Computed values

LDA run on zirconium palladium silicide ZrPd2Si2 (I4/mmm, #139) finished: volume = 15.2 Å3/atom
PBEsol run on Pt (Fm-3m) finished: volume = 15.0 Å3/atom [experimental value: volume 15.09 Å³/atom (diffraction)]
PBEsol+D3 run on B3 AlSb, under 4 GPa finished: volume = 27.4 Å3/atom [experimental value: AlSb (F-43m) at ambient pressure: volume 28.86 Å³/atom (diffraction)]
PBE run on antifluorite Rb2Te, ε_[001] = -2%, uniaxial finished: volume = 52.4 Å3/atom
PBEsol run on Zn2SeTe (P-4m2, #115) finished: volume = 25.1 Å3/atom
GFN1-xTB (tight binding) run on CuPt-ordered GaAlAs2 (R3m) finished: volume = 22.8 Å3/atom
PBEsol run on CsBr2F (P4/mmm, #123), +1% equibiaxial strain in (001) finished: volume = 33.0 Å3/atom
MACE-MPA-0 (machine-learned potential) run on face-centered cubic Ru finished: volume = 14.0 Å3/atom [experimental value: Ru (P63/mmc): volume 13.55 Å³/atom (diffraction)]